DFT-PBE run on hcp Tm, (0001) biaxial strain, ε = -3% finished: maximum atom-resolved spin moment = 1.211 Bohr magnetons [experiment: unstrained Tm (hexagonal, P63/mmc): ordered moment 7 μB (for Tm, neutron diffraction)]
mBJ run on CdCoF4 (Cmmm) finished: maximum atom-resolved spin moment = 2.859 Bohr magnetons
PBE+U run on Cs2KMn2O4 (Cmcm) finished: maximum atom-resolved spin moment = 3.690 Bohr magnetons
DFT-PBE run on Y4MnCuTi2O12 (P-1) finished: maximum atom-resolved spin moment = 3.650 Bohr magnetons
DFT-PBEsol run on Hf2TiVO8 (Cm), (100) biaxial strain, ε = -2% finished: maximum atom-resolved spin moment = 0.715 Bohr magnetons, elastic strain energy = 8.586 meV per atom, average in-plane normal stress (+ tensile, − compressive) = -5.367 GPa
hybrid DFT (HSE06) run on MnPTe3, sheet finished: maximum atom-resolved spin moment = 1.244 Bohr magnetons
DFT-PBEsol run on V2GeO4F2 (Pnma), (100) biaxial strain, ε = +2% finished: maximum atom-resolved spin moment = 1.459 Bohr magnetons, elastic strain energy = 3.843 meV per atom, average in-plane normal stress (+ tensile, − compressive) = 2.705 GPa
PBE+U run on KGdC2O6 (C2/c) finished: maximum atom-resolved spin moment = 6.840 Bohr magnetons
DFT-PBE run on La2TiBiO6 (P4/mmm) finished: maximum atom-resolved spin moment = 0.179 Bohr magnetons
PBE+U run on Li2SrCrO4 (P3121) finished: maximum atom-resolved spin moment = 1.980 Bohr magnetons
DFT (LDA) run on PbMnCl6 (Pmma), on the lattice of PbTiCl6 finished: maximum atom-resolved spin moment = 3.622 Bohr magnetons
DFT (r2SCAN) run on Zn2Mn3O8 (C2/m) finished: maximum atom-resolved spin moment = 2.950 Bohr magnetons
PBE+U run on Ag2NiF5 (C2/c) finished: maximum atom-resolved spin moment = 1.830 Bohr magnetons
PBE+U run on Cu2MnO4 (Imma) finished: maximum atom-resolved spin moment = 4.000 Bohr magnetons
HSEsol run on MoTa2VO8 (Cm), (001) biaxial strain, ε = +0.5% finished: maximum atom-resolved spin moment = 1.700 Bohr magnetons
PBE+U run on MnAl2O4F (P32) finished: maximum atom-resolved spin moment = 3.940 Bohr magnetons
DFT (r2SCAN) run on Li2FeC2O6 (P21/c) finished: maximum atom-resolved spin moment = 3.650 Bohr magnetons
PBE+U run on MgFeMo2O8 (C2/m) finished: maximum atom-resolved spin moment = 3.750 Bohr magnetons
WC+U run on hexagonal Gd2O3 finished: maximum atom-resolved spin moment = 6.994 Bohr magnetons
rev-vdW-DF2 run on Ru3HgC (Pm-3m), -3% [110] uniaxial strain, lateral dimensions fixed (remark: doubtful) finished: maximum atom-resolved spin moment = 0.000 Bohr magnetons
DFT-PBEsol run on Ni3SO6 (R3), lattice parameters set to Ni3SeO6 values finished: maximum atom-resolved spin moment = 1.574 Bohr magnetons
PBEsol+U run on CrVO4 (P-421m), (100) plane strained biaxially by +2.4%, remaining dimensions unchanged finished: maximum atom-resolved spin moment = 2.840 Bohr magnetons [experiment: unstrained CrVO4 (Cmcm): ordered moment 2.1 μB (powder, for Cr, 4.2 K, low-resolution neutron diffraction)]
DFT (r2SCAN) run on ilmenite-type MnSnO3 (R-3), at a pressure of 12 GPa finished: maximum atom-resolved spin moment = 4.390 Bohr magnetons
hybrid DFT (HSE06) run on Mn2SbPSe6, ultrathin sheet finished: maximum atom-resolved spin moment = 4.244 Bohr magnetons
mBJ run on LiFeF4 (I41/amd), at a pressure of 2.5 GPa (remark: not the ground state) finished: maximum atom-resolved spin moment = 4.308 Bohr magnetons
LAK run on EuGaAl3 (I-4m2), (001) biaxial strain, ε = +2% finished: maximum atom-resolved spin moment = 6.411 Bohr magnetons
DFT (r2SCAN) run on Li5CrSi2O8 (C2) finished: maximum atom-resolved spin moment = 2.830 Bohr magnetons
WC run on HfNiGe (F-43m), lattice parameters set to HfNiSn values finished: maximum atom-resolved spin moment = 0.000 Bohr magnetons
PBEsol+U run on LaCrO3 (Pnma), spins ferromagnetic finished: maximum atom-resolved spin moment = 2.937 Bohr magnetons [experiment: LaCrO3 (Pnma): ordered moment 2.8 μB (powder, for Cr, neutron diffraction)]
PBE+U run on Rb3Fe2F7 (I4/mmm) finished: maximum atom-resolved spin moment = 3.770 Bohr magnetons
DFT (r2SCAN) run on Cs2SnCoO3 (Pnma) finished: maximum atom-resolved spin moment = 2.540 Bohr magnetons
DFT (r2SCAN) run on Mn3HgOF6 (P63mc) finished: maximum atom-resolved spin moment = 4.610 Bohr magnetons